Sr₂LuBiO₆ (space group C2/m, No. 12) / PBEsol (remark: without LO-TO splitting) / highest phonon wavenumber at q = 0 (without LO–TO splitting) 660 cm⁻¹
AlIn₃NPAs₂ (space group Amm2, No. 38) / r2SCAN / mass per unit volume 5.222 g/cm³ / average nearest-neighbor distance ⟨dNN⟩ 2.360 Å / unit-cell parameter a 3.898 Å / lattice parameter b 8.119 Å / unit cell dimension c 11.38 Å / mean Al NN distance 2.169 Å
Fe₂Co₃Sn (space group P3̄m1, No. 164) / vdW-DF-cx / density of states N(E) averaged over approximately EF ± 0.2 eV 1.256 states/eV per atom / spin polarization around the Fermi energy -70.59 % / highest spin moment of any atom 2.826 μB
VNi2Ga (space group P4/mmm) / PET-OMat-S (machine-learned potential) (remark: without LO-TO splitting) / highest phonon wavenumber at q = 0 (without LO–TO splitting) 266 cm⁻¹
Ni₂InF₈ (space group C2/m, No. 12) / rVV10 (remark: not the ground state; doubtful) / V/N 12.4 Å³ per atom
ZnGaAlS₂O₂ (space group C2, No. 5), +1% biaxial strain parallel to (001) / r2SCAN / V/N 16.6 Å³ per atom
cadmium thiogallate (CdGa₂S₄) / LDA / hole effective mass mh* harmonically averaged over directions 0.414 m_0; vs measured: hole mass 0.59 m_e (single crystal, 10 K, analysis of measured exciton spectra)
Ti₃NbC (space group Pm3̄m, No. 221) / r2SCAN / unit-cell parameter a 4.221 Å / mass per unit volume 5.487 g/cm³ / average nearest-neighbor distance ⟨dNN⟩ 2.285 Å / mean interatomic distance between carbon and its 6 nearest neighbouring atoms 2.111 Å